Calculated properties

When TiPt2NiSi4 (Pm, monoclinic) (under biaxial strain of +1.6% in the (010) plane) is calculated with r²SCAN, the near-Fermi-level density of states (DOS, window half-width ≈ 0.2 eV) is 0.548 states/eV per atom.
When SrCaMn2O5 (Pmmm) is calculated with PBEsol, the near-Fermi-level density of states (DOS, window half-width ≈ 0.2 eV) is 0.122 states/eV per atom and the spin polarisation in the vicinity of the Fermi level is 39.25 %.
We ran r²SCAN on fcc Pt (at p = 16 GPa) and found that its near-Fermi-level density of states (DOS, window half-width ≈ 0.2 eV) is 1.632 states/eV per atom, its avg. Fermi velocity vF is 4.596 10⁵ m/s and its melting temperature Tm is 2369 K. In the lab, Pt (fcc, Fm-3m) at ambient pressure shows a melting point of 1774 °C.
We ran r²SCAN on Ni3AuIn2 (P-3m1, trigonal) and found that its near-Fermi-level density of states (DOS, window half-width ≈ 0.2 eV) is 0.531 states/eV per atom.
We ran WC on corundum-type Mn2O3 and found that its near-Fermi-level density of states (DOS, window half-width ≈ 0.2 eV) is 0.596 states/eV per atom and its largest single-site spin moment (m_max) is 3.375 Bohr magnetons. Measurements on Mn2O3 (Pbca) find an ordered moment of 3.1 μB (for Mn, 2 K, neutron powder diffraction).
We ran RPBE on Au2AgSn2 (P3m1, trigonal) and found that its near-Fermi-level density of states (DOS, window half-width ≈ 0.2 eV) is 0.392 states/eV per atom.
We ran PBEsol on rock-salt TiC (at p = 4 GPa) and found that its near-Fermi-level density of states (DOS, window half-width ≈ 0.2 eV) is 0.149 states/eV per atom.
We ran WC on rock-salt LaTe (Fm-3m, cubic) (under biaxial strain of +1.5% in the (110) plane, other dimensions fixed) and found that its near-Fermi-level density of states (DOS, window half-width ≈ 0.2 eV) is 0.696 states/eV per atom, its avg. Fermi velocity vF is 6.574 10⁵ m/s, its ΔE vs. the undeformed cell is 6.777 meV per atom and its average in-plane stress (tensile positive) is 1.976 GPa.
We ran PBE on HfZr (P-6m2, hexagonal) (under biaxial strain of +3% in the (0001) plane) and found that its near-Fermi-level density of states (DOS, window half-width ≈ 0.2 eV) is 0.888 states/eV per atom, its avg. Fermi velocity vF is 3.300 10⁵ m/s, its ΔE vs. the undeformed cell is 22.30 meV per atom and its average in-plane stress (tensile positive) is 4.941 GPa.
When Ag3Cu3SnGe (Pmm2, orthorhombic) is calculated with PBE, the near-Fermi-level density of states (DOS, window half-width ≈ 0.2 eV) is 0.270 states/eV per atom.
We ran r²SCAN on PbSiGe2 (Pmm2) (+2.25% shear strain between [100] and [001]) and found that its near-Fermi-level density of states (DOS, window half-width ≈ 0.2 eV) is 0.049 states/eV per atom.
When MnP-type PdGe (Pnma, orthorhombic) (under biaxial strain of +1% in the (010) plane) is calculated with PBEsol, the near-Fermi-level density of states (DOS, window half-width ≈ 0.2 eV) is 0.299 states/eV per atom, the ΔE vs. the undeformed cell is 0.920 meV per atom and the average in-plane stress (tensile positive) is 0.761 GPa.